At the DFT-PBEsol level, ordered Sc$_{0.75}$In$_{0.25}$N in Pmmm (remark: without LO-TO splitting) shows a top zone-centre optical mode of 597 cm-1.

According to DFT-r2SCAN, tetragonal Heusler Rh$_{2}$FeSb (remark: without LO-TO splitting) has a top zone-centre optical mode of 215 cm-1.

According to PET-OMAD-S (machine-learned potential), AlTa in Cmmm (remark: doubtful; without LO-TO splitting) has a top zone-centre optical mode of 310 cm-1.

According to DFT-HSE06, ScPdCuZn in F-43m (remark: without LO-TO splitting) has a top zone-centre optical mode of 237 cm-1.

According to DFT-PBEsol, NiCuTe in F-43m (at 15 GPa) (remark: without LO-TO splitting) has a top zone-centre optical mode of 275 cm-1.

At the DFT-r2SCAN level, SrN$_{6}$ in Fddd (remark: without LO-TO splitting) shows a top zone-centre optical mode of 2183 cm-1.

According to DFT-PBEsol, InRh$_{4}$ZrMg$_{2}$ in P4/mmm (remark: without LO-TO splitting) has a top zone-centre optical mode of 318 cm-1.

At the DFT-r2SCAN level, InCu$_{2}$Ta in Fm$\bar{3}$m (under biaxial strain of +3% in the (110) plane, other dimensions fixed) (remark: without LO-TO splitting) shows a top zone-centre optical mode of 169 cm-1.

According to PET-MAD-S 1.6 (machine-learned potential), TiNa$_{2}$Rb$_{2}$Te$_{4}$ in C222 (remark: without LO-TO splitting) has a top zone-centre optical mode of 284 cm-1.

As measured, NiSi (Pnma) has a highest zone-centre phonon of 398 cm⁻¹ (film, Raman scattering at room temperature). According to PET-MAD-S 1.6 (machine-learned potential), NiSi in Pmmn (+1.5% shear strain between [010] and [100]) (remark: without LO-TO splitting) has a top zone-centre optical mode of 426 cm-1.

When unstrained Bi (A7, R-3m) is measured, the highest zone-centre phonon is 2.9 THz (A1g mode, pump-probe coherent phonon). According to DFT-PBEsol, rhombohedral bismuth in R$\bar{3}$m (+1.6% isotropic strain within the (11$\bar{2}$0) plane) (remark: without LO-TO splitting) has a top zone-centre optical mode of 98 cm-1.

At the DFT-PBEsol level, Au2HgGeTe4 in I-42m (-1% uniaxial strain along [100]) (remark: without LO-TO splitting) shows a top zone-centre optical mode of 203 cm-1.

Experiment gives LiF (Fm-3m) a highest zone-centre phonon of 305.2 cm⁻¹. According to r²SCAN+D3(BJ)-ATM, LiF in P63/mmc (remark: without LO-TO splitting) has a top zone-centre optical mode of 465 cm-1.

Experiment gives unstrained BaO (Fm-3m) a highest zone-centre phonon of 146 cm⁻¹ (infrared TO mode). At the DFT-r2SCAN level, NiAs-type BaO in P63/mmc (-3% biaxial strain in the (11-20) plane, other dimensions held) (remark: without LO-TO splitting) shows a top zone-centre optical mode of 463 cm-1.

As measured, CO2 (alpha-CO2 (cubic), Pa-3) has a highest zone-centre phonon of 2344 cm⁻¹ (film, 65 K, infrared transmission spectroscopy). According to rVV10, carbon dioxide (CO$_{2}$) in R$\bar{3}$m (at 6 gigapascals) (remark: without LO-TO splitting) has a top zone-centre optical mode of 2259 cm-1.

According to PET-OMat-S (machine-learned potential), In$_{2}$SrSe$_{4}$ in I422 (remark: without LO-TO splitting) has a top zone-centre optical mode of 232 cm-1.